In5Ga2AsSb6 in Cm, neutral Ga vacancy (next to 4 Sb), 42-atom cell; r²SCAN; average displacement of first-nearest-neighbor atoms away from the defect site -0.172 Å; maximum displacement of a host atom from its unrelaxed position 0.366 Å
HgP2 in #194, Ag substitutional on Hg (Ag_{Hg}), 25% Ag; optB88-vdW; calculated energy gap between occupied and unoccupied states 0.000 eV
Sr2CuWO6 in I4/m; PBEsol; density of states N(E) averaged over approximately EF ± 0.2 eV 0.176 states/eV per atom; spin polarization around the Fermi energy -15.64 %; maximum local spin moment 0.558 Bohr magnetons; vs experiment: ordered moment 0.57 μB (for Cu, 3 K, high-flux neutron powder diffraction)
NbZr5CN5 in #123, Ta substitutional on Nb (Ta_{Nb}), 1 in 4; r²SCAN; density of states N(E) averaged over approximately EF ± 0.4 eV 0.278 states/eV per atom
nickel diselenide in #164, free-standing 2D crystal, 3 layers; rVV10; density of states N(E) averaged over approximately EF ± 0.2 eV 0.538 states/eV per atom
R-phase BFO, K substitutional on Bi (K_{Bi}), 1 in 8; PBEsol; total spin moment ms of the cell 2 Bohr magnetons; maximum local spin moment 3.347 Bohr magnetons
Zn4Y3Sr in #123, Ba substitutional on Sr (Ba_{Sr}), 1 in 4; HSE06; density of states N(E) averaged over approximately EF ± 0.4 eV 0.618 states/eV per atom
In4La3Mg2 in #12, (010) facet, 9.9 Å film; r²SCAN; density of states N(E) averaged over approximately EF ± 0.2 eV 0.685 states/eV per atom
SnCu3 in #139; r²SCAN; mean atomic volume 14.0 Å^3/atom; vs experiment: SnCu3 (Cmcm): volume 14.28 Å³/atom (293 K, diffraction)
Ni2PtCo3, (001)-oriented film, about 10 Å thick; rev-vdW-DF2; density of states N(E) averaged over approximately EF ± 0.2 eV 1.338 states/eV per atom; maximum local spin moment 1.898 Bohr magnetons
MoW2Nb8 in #12, (100) facet, 11.5 Å film; PBEsol; E_vac − EF 3.84 eV
AlV3Zr2 in #166, Si substitutional on Al (Si_{Al}), 1 in 4; GAM; substitution energy -1.74 eV
In5NAs4 in #82, neutral H at an interstitial site (H_{i}), 30-atom cell; HSE06; calculated energy gap between occupied and unoccupied states 0.000 eV
silver indium diselenide in #166, (11-20) facet, 7.9 Å film; PBEsol; surface energy γ 0.45 J/m2
PtIrLa3 in #12; HSE06 (remark: doubtful: it includes the strain energy of another functional's geometry); formation enthalpy -0.90 eV atom⁻¹
Ga3Co in #136, (100) facet, 15.5 Å film; PET-OMat-S (machine-learned potential); surface energy γ 1.39 J/m2
Ni2Sr2As2N in #12, Sn substitutional on As (Sn_{As}), 1 in 8; r²SCAN; lattice parameter along the a axis 11.75 Å; unit cell dimension b 3.994 Å; c 7.100 Å; average distance from the dopant site to its 3 nearest neighbors 2.522 Å; relative change in volume per atom 1.903 %
Cu2In in Fd-3m; vdW-DF2 (remark: doubtful); density of states N(E) averaged over approximately EF ± 0.4 eV 0.284 states/eV per atom
Ba2Bi2S5 in C2/m; SOGGA (remark: doubtful: it includes the strain energy of another functional's geometry); formation enthalpy -1.12 eV atom⁻¹
Ni3Mg in #115, neutral antisite Mg on the Ni sublattice (Mg_{Ni}) (16-fold site), 24-atom cell, Mg-rich; optB88-vdW (remark: doubtful: it includes the strain energy of another functional's geometry); defect formation energy -1.30 eV
ZnPt in #59; PBEsol; B0 186 GPa
BaAlSiF in P4/nmm, (100) surface, 8.4 Å film; r²SCAN+D4+SOC; conduction band minimum below the vacuum level 3.15 eV
W3P2N in #190; PBEsol (remark: doubtful: the cell and its end members may not have kept one structure); mixing enthalpy with respect to P-6m2 WN and P-6m2 WP 254.3 meV/atom
magnesium orthogermanate in #141, Ni substitutional on Mg (Ni_{Mg}), 1 in 8; MS-B86bl; optical absorption threshold at 10 per micron 4.164 eV; reflectance R at λ = 589 nm 9.582 %; n at 589 nm 1.897; 589 nm extinction coefficient 0.000; n at 193 nm 1.901; 193 nm extinction coefficient 0.407